Simulation summary

* ordered Ga<sub>0.2</sub>Al<sub>0.8</sub>Sb (space group R3m): r2SCAN+D3(BJ) volume 28.9 Å³ per atom
* Pr<sub>5</sub>Co<sub>19</sub>B<sub>6</sub> (space group P6/mmm): PBE lattice constant a 5.139 Å, lattice constant c 16.54 Å [experimental value: a = 5.139 Å (298 K)]
* LaFeNi<sub>4</sub> (space group P-6m2), +2.25% biaxial strain in the (0001) plane: PBEsol strain normal to the (0001) plane -1.671 %
* Sn7Si3 (space group Imm2): PBEsol longest distance from Sn to its first shell of neighbours 3.196 Å
* CdMgSSe (space group R3m): PBEsol (remark: without LO-TO splitting) top optical phonon 309 cm⁻¹
* Ti3Ta3Al2C4 (space group P-3m1): PBEsol density of states within about 0.4 eV of the Fermi level 0.312 states/eV per atom
* t-zirconium oxide, +3.6% uniaxial strain along [110]: MACE-MPA-0 (machine-learned potential) volume 12.0 Å³ per atom [experimental value: unstrained ZrO2 (P42/nmc): volume = 11.16 Å³/atom (diffraction)]
* BaPbTi<sub>2</sub>O<sub>6</sub> (space group I4mm), +2% biaxial strain in the (110) plane: PBEsol (remark: doubtful: it relaxed to a cell whose proportions differ from the given one's by over 8%) energy relative to the unstrained cell 5.651 meV/atom, mean in-plane stress, positive in tension 3.320 GPa